First-principles data

Calculations on ordered Mg0.5Zn0.5O (No. 31) (-1% [010] uniaxial strain) with revPBE+D3 yield a calculated E_g (direct) of 2.023 eV. Experimentally, Mg0.5Zn0.5O (alloy, P63mc) has a band gap of 4.5 eV (film).
Calculations on HfSiN2O (No. 8) with HSE06 yield a calculated E_g (direct) of 4.443 eV.
With PBEsol0, we obtain for KNaSe (No. 129) a calculated E_g (direct) of 3.746 eV.
Calculations on ZnPdO2 (No. 53) (biaxially strained by +2% in the (010) plane) with PBE yield a calculated E_g (direct) of 1.115 eV.
With PBE+D3, we obtain for rutile ZnF2 (P42/mnm) a calculated E_g (direct) of 3.462 eV. In experiments on ZnF2 (P42/mnm), the band gap is 7.0 eV.
With PBEsol, we obtain for Na2MoO4 (No. 227) a calculated E_g (direct) of 4.468 eV. As measured, it has an optical gap of 4.57 eV (absorption edge from [F(R)hv]^2 plot, UV-Vis diffuse reflectance).
Calculations on Ge3Si11 (No. 160) (+1% [0001] uniaxial strain) with revTPSS yield a calculated E_g (direct) of 1.083 eV.
With r2SCAN0, we obtain for Ge2ZrTiO6 (No. 107) a calculated E_g (direct) of 4.731 eV.
With r2SCAN, we obtain for AlInO3 (P63/mmc) a calculated E_g (direct) of 3.358 eV.
With HSE06, we obtain for CdSnO2 (No. 74) a calculated E_g (direct) of 1.542 eV.
Calculations on HfGeSi2O8 (No. 6) with GW (G0W0 from PBE) yield a calculated E_g (direct) of 4.024 eV.
With HSE06@PBE, we obtain for ordered Ge0.75Si0.25O2 (No. 10) (biaxially strained by -1% in the (100) plane) a calculated E_g (direct) of 4.444 eV.
Calculations on LiGaNCl (No. 160) (using the LiInNCl cell parameters) with LDA yield a calculated E_g (direct) of 0.638 eV.
With GFN1-xTB (tight binding), we obtain for ordered Ge0.1Si0.9 (No. 82) a calculated E_g (direct) of 0.887 eV.
Calculations on In2YAlN4 (No. 121) with vdW-DF-cx yield a calculated E_g (direct) of 1.350 eV.
With PBE, we obtain for ordered AlP0.875As0.125 (No. 160) (biaxially strained by -0.75% in the (0001) plane) a calculated E_g (direct) of 2.224 eV.
Calculations on B4 MgO (+5.4% shear, axes [1-100] and [0001]) with GW (G0W0 from PBE) yield a calculated E_g (direct) of 5.444 eV. Experimentally, unstrained MgO (Fm-3m) has a band gap of 7.67 eV (ground-state structure, not zinc-blende; at Γ).
With HSE03, we obtain for HgMg2SeTe2 (No. 119) a calculated E_g (direct) of 1.286 eV.
Calculations on ordered Sc0.5Al0.5N (No. 156) with GW (G0W0 from PBE) yield a calculated E_g (direct) of 4.513 eV.
With optB88-vdW, we obtain for Na2SnCl6 (No. 225) a calculated E_g (direct) of 1.703 eV.
Calculations on defect chalcopyrite CdAl2S4 (I-4) (at 6 GPa) with TASK yield a calculated E_g (direct) of 4.468 eV. In experiments on CdAl2S4 (tetragonal, I-4) at ambient pressure, the band gap is 4.2 eV (approximate).
Calculations on InAlPAs (No. 156) (biaxially strained by -2.4% in the (0001) plane) with WC yield a calculated E_g (direct) of 0.464 eV.
With GW (G0W0 from PBE), we obtain for RuSi (F-43m) a calculated E_g (direct) of 0.498 eV. In experiments on RuSi (P213), the band gap is 0.31 eV (activated resistivity).
Calculations on Pb3HfZr2O9 (No. 156) (under biaxial strain of +3% in the (0001) plane, other dimensions fixed) with PBEsol yield a calculated E_g (direct) of 3.001 eV.
Calculations on wurtzite SiC (+1.12% shear, axes [0001] and [1-100]) with GW (G0W0 from PBE) yield a calculated E_g (direct) of 4.995 eV. When unstrained SiC (3C, F-43m) is measured, the smallest direct gap is 6.0 eV (298 K).
With HSE06, we obtain for rhombohedral Al4C3 (+3% [0001] uniaxial strain) a calculated E_g (direct) of 2.920 eV.
Calculations on In3AlGa2N6 (No. 157) (-1.5% [0001] uniaxial strain) with PBE0@PBE yield a calculated E_g (direct) of 2.376 eV.
Calculations on NaLiClI (P4/mmm) with WC yield a calculated E_g (direct) of 4.500 eV.
Calculations on cubic PbF2 with HSE06@PBE yield a calculated E_g (direct) of 5.893 eV. Experimentally, PbF2 (Fm-3m) has a band gap of 5.0 eV (CaF2 type, approximate).
With HSE06@PBE, we obtain for Na2Si2O5 (Ccc2) a calculated E_g (direct) of 6.386 eV.
With r2SCAN, we obtain for HfSiO4 (No. 65) (biaxially strained by +2.4% in the (001) plane) a calculated E_g (direct) of 2.222 eV.
Calculations on NaNbO3 (No. 160) (+1.6% [0001] uniaxial strain) with LDA yield a calculated E_g (direct) of 3.384 eV. Measurements on unstrained NaNbO3 (Pbcm) find a smallest direct gap of 4.45 eV (295 K, spectroscopic ellipsometry).